Simulation summary

Crystal; Symmetry; Case; Functional; Remark; Maximum zone-center phonon frequency (no LO-TO splitting) [cm-1]; experiment
ZrPtSe4; P-3m1; -; GFN1-xTB (tight binding); "doubtful: it relaxed to a cell whose proportions differ from the given one's by over 8%; without LO-TO splitting"; 208; -
Au2In; P63/mmc; -; GGA-PBE; without LO-TO splitting; 153; -
WO3; Pm-3m; +2.4% biaxial strain in the (001) plane, other dimensions held; PET-OMat-S (machine-learned potential); without LO-TO splitting; 588; -
Li2AgSb; Cmcm; +2.4% equibiaxial strain in (001); DFT-LDA; without LO-TO splitting; 381; -
CdHgZnS3; P3m1; -2% equibiaxial strain in (0001); GGA-PBE; without LO-TO splitting; 314; -
HfVO4; P-4m2; -; MACE-MPA-0 (machine-learned potential); without LO-TO splitting; 638; -
AlGa2P3; I-4m2; +1% equibiaxial strain in (001); GGA-PBEsol; without LO-TO splitting; 437; -
MgNiO2; C2/m; -; PET-OMat-S (machine-learned potential); without LO-TO splitting; 574; -
NaCl-type BaS; -; +2% strain along the [110] axis, no transverse cell relaxation; GGA-PBEsol; without LO-TO splitting; 150; unstrained BaS (Fm-3m): highest zone-centre phonon = 150 cm⁻¹ (infrared reflection TO mode)
NaAgClBr; R3m; -; MACE-MPA-0 (machine-learned potential); without LO-TO splitting; 154; -
NaReO4; I41/amd; -; GGA-PBEsol; without LO-TO splitting; 993; -
CdI2-type MgI2; -; -; r2SCAN+D3(BJ); without LO-TO splitting; 264; -
GeSi5N8; I-4; +4.5% biaxial strain in the (100) plane; GGA-PBEsol; without LO-TO splitting; 886; -
ordered Cd0.5Zn0.5O; P3m1; -2.4% equibiaxial strain in (0001); PET-OMAD-S (machine-learned potential); without LO-TO splitting; 554; -
ordered CoCl1.5Br1.5; -; sheet; DFT-LDA; without LO-TO splitting; 359; -
CoMo2; Fmmm; -; GGA-PBEsol; without LO-TO splitting; 265; -
rock-salt ScN; Fm-3m; -; AM05; without LO-TO splitting; 306; ScN (Fm-3m): highest zone-centre phonon = 340.7 cm⁻¹ (film, spectroscopic ellipsometry)
ordered Ca0.5Sr0.5PtO3; P-6m2; -; MACE-MPA-0 (machine-learned potential); without LO-TO splitting; 611; -
ordered Mg0.5Zn0.5O; Pmn21; biaxially strained by +1.6% in the (001) plane, cell otherwise fixed; GGA-PBE; without LO-TO splitting; 509; -
C; -; sheet, uniaxial strain of +3% parallel to the shortest primitive vector; PET-MAD-S 1.6 (machine-learned potential); without LO-TO splitting; 1340; -
zinc-blende AlAs; -; biaxially strained by +1% in the (001) plane, cell otherwise fixed; GGA-PBEsol; without LO-TO splitting; 345; unstrained AlAs (zinc blende, F-43m): highest zone-centre phonon = 363 cm⁻¹ (Raman)
GaBNP; P3m1; at p = 15 GPa; MACE-MPA-0 (machine-learned potential); without LO-TO splitting; 657; -
GaAlSbBi; P3m1; +1.5% biaxial strain in the (0001) plane, other dimensions held; PET-OMat-S (machine-learned potential); without LO-TO splitting; 284; -
HfZrCN; P4/mmm; -; GGA-PBEsol; without LO-TO splitting; 553; -